DFT results

Task: estimate the DFT (r2SCAN) result for the Ca-Mg-In compound Ca$_4$MgIn$_3$ [R-3m].
Answer: atomic volume 29 Å³/atom

Q: What does DFT (r2SCAN) give for Zr$_2$ZnN (zirconium zinc nitride) [P6$_3$/mmc]?
A: The atomic volume is 16 Å³/atom.

Q: What does DFT (r2SCAN) give for K2Ag2US4 [C2/m]?
A: The atomic volume is 24 Å³/atom.

Task: estimate the DFT (r2SCAN) result for the Y-Mg-Au compound YMg$_4$Au$_5$ [P4/mmm].
Answer: atomic volume 19 Å³/atom

Task: estimate the DFT (r2SCAN) result for MoCrB$_3$ (molybdenum chromium boride) [Cmcm].
Answer: atomic volume 9 Å³/atom

Task: estimate the r2SCAN+rVV10 result for CuMg$_3$Cl$_8$ (copper magnesium chloride) [C2/m].
Answer: atomic volume 22 Å³/atom

Task: estimate the r2SCAN+rVV10 result for Tl$_3$Tb$_2$HoS$_6$ (thallium terbium holmium sulfide) [C2/m].
Answer: atomic volume 26 Å³/atom

Task: estimate the DFT (r2SCAN) result for the V-W compound V$_7$W [R-3m].
Answer: atomic volume 14 Å³/atom

Task: estimate the DFT (r2SCAN) result for PbSnF$_6$ (lead tin fluoride) [R-3].
Answer: atomic volume 17 Å³/atom

Task: estimate the r2SCAN+U result for MgCoCr$_4$O$_8$ (magnesium cobalt chromium oxide) [F-43m].
Answer: atomic volume 10 Å³/atom

Task: estimate the DFT (r2SCAN) result for V5Mn6Ge [Cmmm].
Answer: atomic volume 13 Å³/atom

Task: estimate the r2SCAN+rVV10 result for Nb2WSe6 [C2/m].
Answer: atomic volume 22 Å³/atom

Task: estimate the r2SCAN+rVV10 result for NiTiTe$_2$ (nickel titanium telluride) [Cmce].
Answer: atomic volume 23 Å³/atom

Task: estimate the DFT (r2SCAN) result for the Y-Co-Al compound Y$_2$Co$_3$Al$_{14}$ [P6$_3$/mmc].
Answer: atomic volume 16 Å³/atom

Task: estimate the r2SCAN+U+rVV10 result for CuCd$_3$Cl$_8$ (copper cadmium chloride) [C2/m].
Answer: atomic volume 24 Å³/atom

Task: estimate the r2SCAN+U result for SrNi$_2$Fe$_2$O$_7$ (strontium nickel iron oxide) [I4/mmm].
Answer: atomic volume 11 Å³/atom

Task: estimate the DFT (r2SCAN) result for TaIrZn [P-62m].
Answer: atomic volume 15 Å³/atom

Q: What does DFT (r2SCAN) give for K$_3$Li(SeO$_4$)$_2$ [P-3m1]?
A: The atomic volume is 15 Å³/atom.

Task: estimate the DFT (r2SCAN) result for ZrTaGa [Ima2].
Answer: atomic volume 18 Å³/atom

Task: estimate the DFT (r2SCAN) result for Pd4AgGa [Cmmm].
Answer: atomic volume 15 Å³/atom

Task: estimate the r2SCAN+rVV10 result for 4Ha-niobium diselenide.
Answer: atomic volume 22 Å³/atom
Measurements on it find a volume of 21.56 Å³/atom (diffraction).

Task: estimate the DFT (r2SCAN) result for the Y-Co-Au compound Y$_6$CoAu$_2$ [P2$_1$/c].
Answer: atomic volume 27 Å³/atom

Task: estimate the DFT (r2SCAN) result for Zr3Rh4P4 [Immm].
Answer: atomic volume 15 Å³/atom

Q: What does DFT (r2SCAN) give for BaPuF$_5$ (barium plutonium fluoride) [P4/mmm]?
A: The atomic volume is 15 Å³/atom.